DFT results

Compound; Space group; Case; Method; Remark; Result; experiment
orthorhombic ordered In0.5Ga0.5Te; I222; +1% uniaxial strain parallel to [100]; DFT-PBE; -; "a 7.055 Å; b-axis length 8.348 Å; c-axis length 8.440 Å; theoretical density 5.876 g/cm3; avg. NN distance rNN 2.912 Å; smallest first-neighbour distance of gallium 2.692 Å"; -
trigonal CuPt2Co5; P3m1; -; DFT-PBEsol; -; "a 2.596 Å; c-axis length 16.44 Å; theoretical density 12.95 g/cm3; avg. NN distance rNN 2.488 Å; smallest first-neighbour distance of cobalt 2.397 Å; d_max from Co to its first coordination shell 2.639 Å"; -
orthorhombic AlGaScN3; Imm2; +2% equibiaxial strain in (001); DFT-PBE; -; "a 3.087 Å; b-axis length 4.475 Å; c-axis length 8.969 Å; theoretical density 4.923 g/cm3; avg. NN distance rNN 2.102 Å; smallest first-neighbour distance of gallium 2.086 Å"; -
monoclinic In2Ni3Sb2; Cm; +3% equibiaxial strain in (010); DFT-PBE; -; "a 12.76 Å; b-axis length 3.946 Å; c-axis length 5.450 Å; theoretical density 8.126 g/cm3; avg. NN distance rNN 2.607 Å; smallest first-neighbour distance of nickel 2.543 Å"; -
SrSnO3; Imma; -; DFT-PBE; -; "a 5.792 Å; b-axis length 8.160 Å; c-axis length 5.837 Å; theoretical density 6.123 g/cm3; avg. NN distance rNN 2.173 Å; minimum distance from Sn to any other atom 2.088 Å"; SrSnO3 (perovskite, Pnma): density 6.434 g/cm³ (from unit-cell volume)
monoclinic Pd3PtGe2Si2; Pm; -; DFT-r2SCAN; -; "a 5.674 Å; b-axis length 3.569 Å; c-axis length 6.151 Å; theoretical density 9.540 g/cm3; avg. NN distance rNN 2.450 Å; cell angle beta (conventional cell) 90.19 °"; -
monoclinic ReWSe4; P21/m; -; PBE+D3(BJ); -; "a 5.893 Å; b-axis length 3.276 Å; c-axis length 12.63 Å; theoretical density 9.395 g/cm3; avg. NN distance rNN 2.521 Å; cell angle beta (conventional cell) 95.83 °"; -
PdAsSe; Immm; at 5 GPa; PBE+D3(BJ); -; "a 3.638 Å; b-axis length 5.369 Å; c-axis length 10.54 Å; theoretical density 8.403 g/cm3; avg. NN distance rNN 2.620 Å; smallest first-neighbour distance of palladium 2.607 Å"; PdAsSe (kalungaite, Pa-3) at ambient pressure: density 7.59 g/cm³ (calculated from X-ray cell, natural mineral)
orthorhombic Nb2Ta2HfC5; Imm2; +1% equibiaxial strain in (001); DFT-PBE; -; "a 3.225 Å; b-axis length 4.545 Å; c-axis length 15.87 Å; theoretical density 11.23 g/cm3; avg. NN distance rNN 2.250 Å; smallest first-neighbour distance of hafnium 2.273 Å"; -
MnFeAlSb; P21; +1.5% uniaxial strain along [001]; DFT-PBE; -; "a 4.852 Å; b-axis length 4.927 Å; c-axis length 4.986 Å; theoretical density 7.232 g/cm3; avg. NN distance rNN 2.513 Å; smallest first-neighbour distance of aluminum 2.467 Å"; -
orthorhombic ZrNiRbF7; Cmcm; -; PBE+U; -; "a 6.554 Å; b-axis length 11.35 Å; c-axis length 8.116 Å"; -
Sn2SSe; Pmn21; -; rev-vdW-DF2; -; "a 4.111 Å; b-axis length 11.52 Å; c-axis length 4.414 Å; theoretical density 5.534 g/cm3; avg. NN distance rNN 2.713 Å; smallest first-neighbour distance of tin 2.639 Å"; -
cinnabar-type HgSe; P3221; -; DFT-r2SCAN; doubtful; "a 4.414 Å; average distance from the Se site to its 4 nearest neighbors 2.892 Å"; -
cubic BiPtRhLi; F-43m; -; DFT-PBEsol; -; "a 6.391 Å; theoretical density 13.08 g/cm3; avg. NN distance rNN 2.767 Å; smallest first-neighbour distance of lithium 2.767 Å; d_max from Li to its first coordination shell 2.767 Å"; -
tetragonal Mn2LaSi2; I4/mmm; -1.5% equibiaxial strain in (001); DFT-PBEsol; -; "a 3.907 Å; c-axis length 10.68 Å; theoretical density 6.212 g/cm3; avg. NN distance rNN 2.493 Å; smallest first-neighbour distance of lanthanum 3.084 Å; d_max from La to its first coordination shell 3.309 Å"; unstrained Mn2LaSi2 (I4/mmm): a = 4.116, c = 10.615 Å (295 K, powder X-ray diffraction)
hexagonal BAs; P63/mmc; -0.5% equibiaxial strain in (0001); r²SCAN+rVV10; -; "a 3.351 Å; c-axis length 7.511 Å; theoretical density 3.898 g/cm3; avg. NN distance rNN 1.935 Å; smallest first-neighbour distance of boron 1.935 Å; d_max from B to its first coordination shell 1.935 Å"; unstrained BAs (F-43m): density 5.22 g/cm³
tetra-auricupride (CuAu); -; at p = 6 GPa; DFT-PBE; -; "a 2.843 Å; c-axis length 3.572 Å; theoretical density 14.98 g/cm3; avg. NN distance rNN 2.689 Å; smallest first-neighbour distance of gold 2.689 Å; d_max from Au to its first coordination shell 2.843 Å"; "CuAu (tetra-auricupride, P4/mmm) at ambient pressure: density 15.03 g/cm³; CuAu (P4/mmm) at ambient pressure: a = 2.8, c = 3.67 Å (X-ray diffraction)"
2H-Ag; -; -; DFT-PBE; -; "a 2.933 Å; c-axis length 4.804 Å; theoretical density 10.01 g/cm3; avg. NN distance rNN 2.933 Å; smallest first-neighbour distance of silver 2.933 Å; d_max from Ag to its first coordination shell 2.939 Å"; "a = 2.93, c = 4.79 Å (diffraction); Ag (phase not stated): density 10.5 g/cm³ (293 K, cubic)"
monoclinic Al3Ga3N5As; Cm; -1% equibiaxial strain in (010); DFT-PBE; -; "a 12.20 Å; b-axis length 3.323 Å; c-axis length 7.798 Å; theoretical density 4.747 g/cm3; avg. NN distance rNN 1.978 Å; smallest first-neighbour distance of gallium 1.960 Å"; -
orthorhombic CoTbGe; Pnma; -; DFT-PBE; -; "a 6.975 Å; b-axis length 4.271 Å; c-axis length 7.099 Å"; -
rhombohedral GeSb2S2Te2; R3m; -; rVV10; -; "a 4.146 Å; c-axis length 39.41 Å; theoretical density 5.394 g/cm3; avg. NN distance rNN 2.852 Å"; -
tetragonal Pb2RbCl5; I4/mcm; at p = 3 GPa; DFT-PBEsol; -; "a 7.813 Å; c-axis length 12.95 Å; theoretical density 5.691 g/cm3; avg. NN distance rNN 2.847 Å; average distance from the Rb site to its 10 nearest neighbors 3.273 Å"; Pb2RbCl5 (monoclinic, P21/c) at ambient pressure: density 5.041 g/cm³
rhombohedral CuCoMn2Sb2; R3m; -; DFT-PBE; -; "a 4.204 Å; c-axis length 20.62 Å; theoretical density 7.509 g/cm3; avg. NN distance rNN 2.525 Å"; -
orthorhombic perovskite RuCaO3; -; +0.8% uniaxial strain parallel to [100]; DFT-PBEsol; -; "a 5.580 Å; b-axis length 7.576 Å; c-axis length 5.253 Å; theoretical density 5.658 g/cm3; avg. NN distance rNN 2.038 Å; smallest first-neighbour distance of calcium 2.271 Å"; RuCaO3 (Pnma): a = 5.531, b = 7.646, c = 5.341 Å (diffraction, on the paper's own axes)